AlGa3Te3Se (Cm), +0.5% biaxial strain in the (001) plane
functional: PBE0
computed smallest direct gap: 2.032 eV

Ti2BiSb3 (Fmm2), -0.5% biaxial strain in the (001) plane
functional: HSEsol
computed band gap: 0.00 eV

MoO3-II (P21/m), +3% shear strain between [100] and [010]
functional: B1WC
computed band gap: 3.16 eV
experiment: unstrained MoO3 (orthorhombic layered, Pnma): band gap 3.0 eV

In2SnSe (Amm2)
functional: MACE-MPA-0 (machine-learned potential)
transverse speed of sound in a polycrystal: 1.159 km/s
elastic Debye temperature: 119.5 K

Zr2Te (Cmcm), +3% biaxial strain in the (010) plane, other dimensions held
functional: r²SCAN
density of states within about 0.2 eV of the Fermi level: 0.633 states/eV per atom
energy relative to the unstrained cell: 27.89 meV/atom
mean in-plane stress, positive in tension: 6.182 GPa

CdSnO3 (R-3c)
functional: r²SCAN
volume: 12.4 Å³/atom

CaSnS2 (Fd-3m)
functional: r²SCAN
mean electron mass: 0.36 m_e

ordered Ba0.5Sr0.5S0.5Te0.5 (R3m)
functional: HSE
elastic constant C13: 26.75 GPa
elastic constant C33: 63.48 GPa
elastic constant C44: 30.09 GPa
Poisson's ratio (Hill average): 0.249
longitudinal speed of sound in a polycrystal: 3.899 km/s
transverse speed of sound in a polycrystal: 2.253 km/s

HfCdGa2 (P4/mmm)
functional: LDA
computed band gap: 0.00 eV

K2TiN2 (P-3m1)
functional: GGA-PBEsol
volume: 17.9 Å³/atom

C10H10Cl2HgN6O2 (P-1), under 0.5 GPa pressure
functional: optPBE-vdW
computed smallest direct gap: 2.314 eV

Cs3AsS4 (I-43m)
functional: PET-MAD-S 1.6 (machine-learned potential)
remark: doubtful: the cell is unstable against strain in DFT
elastic constant C11: 35.68 GPa
elastic constant C12: 5.42 GPa
elastic constant C44: -6.42 GPa

Mn3CuAl4 (Pmmm), under biaxial strain of +1.2% in the (001) plane
functional: GGA-PBEsol
net moment: 0.65 μB/atom

Hf6SnBi2 (P-62m)
functional: HSE
density of states within about 0.2 eV of the Fermi level: 0.279 states/eV per atom
shear modulus (Hill average): 42.19 GPa
Young's modulus (Hill average): 113.0 GPa
elastic constant C11: 176.3 GPa
elastic constant C12: 111.0 GPa
elastic constant C13: 79.94 GPa

C14H12F4I2N2 (P2_1/c)
functional: LDA
energy of formation: -0.37 eV/atom

Föppl-structure LiO, +1.5% [1-100] uniaxial strain, lateral dimensions fixed
functional: HSE06+BSE
binding energy of the lowest direct exciton: 2.576 eV

HfRh (P4/mmm), in the unit cell of TaRh
functional: PET-OMat-S (machine-learned potential)
elastic constant C44: 53.07 GPa
Poisson's ratio (Hill average): 0.438
longitudinal speed of sound in a polycrystal: 4.379 km/s
transverse speed of sound in a polycrystal: 1.454 km/s
elastic Debye temperature: 195.7 K
experiment: unstrained HfRh (phase not stated): Debye temperature 270 K (calorimetric, annealed 3 h at 1600 C)

C4H8I4Sn (P-42_1c), under 1.5 GPa pressure
functional: HSE06+D3(BJ)
volume: 16.4 Å³/atom
experiment: C4H8I4Sn (P-421c) at ambient pressure: volume 19.25 Å³/atom (298 K, diffraction)

BaPbTaNbO6 (F-43m)
functional: HSE
remark: doubtful: it includes the strain energy of another functional's geometry
energy of formation: -2.45 eV/atom

Ti5Ga6 (Cmmm)
functional: GGA-PBEsol
energy of formation: -0.45 eV/atom

SrIr2O6 (P-31m), +2.25% [0001] uniaxial strain, lateral dimensions fixed
functional: GGA-PBEsol
net moment: 0.17 μB/atom

orthorhombic Ta3N5, uniaxial strain ε = -3% along [001]
functional: r²SCAN
volume: 12.6 Å³/atom
experiment: unstrained Ta3N5 (Cmcm): volume 12.82 Å³/atom (diffraction)

WMo2S4Te2 (P3m1)
functional: r2SCAN+D3(BJ)
lattice constant a: 3.276 Å
lattice constant c: 20.10 Å
density: 6.748 g/cm³
mean distance to the nearest neighbour: 2.513 Å

Fe8Ag (I4/mmm)
functional: r²SCAN
net moment: 2.45 μB/atom

LaCoNiGa5 (C2)
functional: r2SCAN+rVV10
density of states within about 0.4 eV of the Fermi level: 0.394 states/eV per atom

La2Ni3ZnSb4 (P-4m2), uniaxial strain ε = +1% along [110]
functional: GGA-PBEsol
energy relative to the unstrained cell: 0.261 meV/atom
uniaxial stress, positive in tension: 0.737 GPa

RhNiSi3Ge (P21/m)
functional: PET-OMat-S (machine-learned potential)
transverse speed of sound in a polycrystal: 1.967 km/s
elastic Debye temperature: 270.1 K

NiFe2TiO6 (R3)
functional: PET-OMat-S (machine-learned potential)
volume: 10.5 Å³/atom

MnHgBr2 (C2/m), in the unit cell of MnHgCl2
functional: HSE
computed band gap: 2.10 eV

FeNiHf2O6 (R3)
functional: vdW-DF-C09
net moment: 0.60 μB/atom

WF5 (C2/m)
functional: rev-vdW-DF2
density: 5.582 g/cm³
mean distance to the nearest neighbour: 1.895 Å
lattice constant a: 9.450 Å
lattice constant b: 14.24 Å
lattice constant c: 4.984 Å
β of the conventional cell: 98.32 °
experiment: a = 9.644, b = 14.321, c = 5.249 Å (293 K, powder XRD, on the paper's own axes)

ordered Ta0.25Nb0.75AsSe (C2), under 10 GPa pressure
functional: HSE
density of states within about 0.4 eV of the Fermi level: 0.407 states/eV per atom